Zr2MoAg (P4/mmm); vdW-DF3-opt1 (remark: doubtful: it includes the strain energy of another functional's geometry); energy of formation: -0.12 eV/atom
Sc2GaAlN4 (C2/m), at 4 GPa; PET-OMat-S+D3(BJ) (machine-learned potential); volume: 9.9 Å³/atom
W2NbS3Se3 (Cm); r2SCAN+D3(BJ); energy of formation: -0.91 eV/atom
A15 W3Si (Pm-3n); LDA; density of states within about 0.4 eV of the Fermi level: 0.421 states/eV per atom
TaF2Cl2 (P2/c), at 4.5 GPa; PBEsol; density of states within about 0.2 eV of the Fermi level: 0.412 states/eV per atom
Ba2BiSbO6 (C2/m), +2% uniaxial strain along [100]; BLYP+D3; volume: 17.1 Å³/atom; vs experimental value: unstrained Ba2BiSbO6 (C2/m): volume 15.54 Å³/atom (diffraction)
Mo6IrPt (Pm-3); PBEsol; energy of formation: -0.10 eV/atom
ramsdellite titanium dioxide, -1.2% biaxial strain in the (100) plane; r2SCAN; lowest optical phonon at the zone centre (negative if imaginary): 55.26 cm⁻¹; mean electronic relative permittivity: 5.745; long-wavelength refractive index (mean over directions): 2.397; vs experimental value: unstrained TiO2 (P42/mnm): electronic permittivity 6.34 (average over crystal directions); unstrained TiO2 (phase not stated): refractive index 2.7 (at 632 nm, 298 K)
cubic barium zirconate (Pm-3m), -1% uniaxial strain along [001]; r2SCAN (remark: without LO-TO splitting); top optical phonon: 522 cm-1; vs experimental value: unstrained BaZrO3 (cubic perovskite, Pm-3m): highest zone-centre phonon 520 cm⁻¹ (ceramic, IR spectroscopy)
LaPdGeO (P4/nmm); optPBE-vdW; energy of formation: -1.58 eV/atom
Cu5In (C2/m); PET-OMat-S (machine-learned potential); volume: 13.5 Å³/atom
InAlSb2 (P-4m2), +1% biaxial strain in the (001) plane; r2SCAN; energy relative to the unstrained cell: 1.476 meV/atom; mean in-plane stress, positive in tension: 0.726 GPa
BeZnTe2 (I-42d); WC; mean electron mass: 0.34 m_e
TaNbP2 (Pmm2), +1.5% biaxial strain in the (010) plane, other dimensions held; r2SCAN; mean distance to the nearest neighbour: 2.557 Å; shortest distance from Ta to its first shell of neighbours: 2.548 Å; longest distance from Ta to its first shell of neighbours: 2.563 Å
ZrNi2P2 (I4/mmm), +1% biaxial strain in the (100) plane, other dimensions held; r2SCAN; lowest optical phonon at the zone centre (negative if imaginary): 140.6 cm⁻¹
NbNiCu2 (P4mm); HSE06; elastic constant C13: 139.4 GPa; elastic constant C33: 177.3 GPa; elastic constant C44: 99.86 GPa; Poisson's ratio (Hill average): 0.345; longitudinal speed of sound in a polycrystal: 5.097 km/s; transverse speed of sound in a polycrystal: 2.482 km/s
ZrSi2 (Cmmm); LDA (VWN); calculated band gap: 0.00 eV; vs experimental value: ZrSi2 (Cmcm): band gap 0 eV (metallic, no gap)
HfTi2Zn (P4/mmm); r2SCAN; volume: 17.7 Å³/atom
Ga2B6N5P3 (P3m1); r2SCAN; hole mass (harmonic mean over directions): 0.370 m_e
SrIr2As2 (I4/mmm); SCAN; volume: 19.7 Å³/atom
1T-platinum disulfide; HSE06+D3; lattice constant a: 3.533 Å; lattice constant c: 5.133 Å; density: 7.755 g/cm³; mean distance to the nearest neighbour: 2.371 Å; shortest distance from S to its first shell of neighbours: 2.371 Å; longest distance from S to its first shell of neighbours: 2.371 Å; vs experimental value: a = 3.55, c = 5.03 Å (CdI2 type (C6)), density 7.7 g/cm³ (CdI2 type, single crystal, slightly Pt-deficient, hydrostatic weighing)
SrSnF6 (Fm-3m); r2SCAN (remark: doubtful); hole mass (harmonic mean over directions): 6.086 m_e
BaAg2SnS3Se (P1); r2SCAN; mean electron mass: 0.30 m_e
KScS2 (P-3m1); BEEF-vdW; hole mass (harmonic mean over directions): 0.543 m_e; shear modulus (Hill average): 28.86 GPa; Young's modulus (Hill average): 71.85 GPa; elastic constant C11: 93.25 GPa; elastic constant C12: 29.01 GPa
LaAuSn (F-43m); PET-OMAD-S (machine-learned potential); bulk modulus: 74 GPa
InBPSb (R3m); PBEsol on HSE06 bands with spin–orbit coupling; hole mobility at 300 K (in the basal plane): 1468 cm²/(V s); hole mobility at 300 K (across the stress, on average): 1468 cm²/(V s)
MgTiGa2 (P4/mmm); MS-B86bl; density of states within about 0.2 eV of the Fermi level: 0.382 states/eV per atom; mean Fermi velocity: 5.364 10⁵ m/s
Ba2ZrMnO6 (Fm-3m); PBEsol+DMFT (remark: not the ground state); largest lasting moment of a d shell in the paramagnet: 2.970 μB; largest instantaneous moment of a d shell: 3.171 μB
MgZn4S4Se (R3m); SOGGA; volume: 20.3 Å³/atom
NaIrF6 (R-3), +3% uniaxial strain along [1-100], other dimensions held; r2SCAN; net moment: 0.25 μB/atom
BaLaTe2 (R-3m), -1% biaxial strain in the (0001) plane; r2SCAN; strain normal to the (0001) plane: 1.088 %
LaPt4Al3 (R-3m), +1.5% biaxial strain in the (11-20) plane; r2SCAN; density of states within about 0.2 eV of the Fermi level: 0.250 states/eV per atom; energy relative to the unstrained cell: 5.192 meV/atom; mean in-plane stress, positive in tension: 3.088 GPa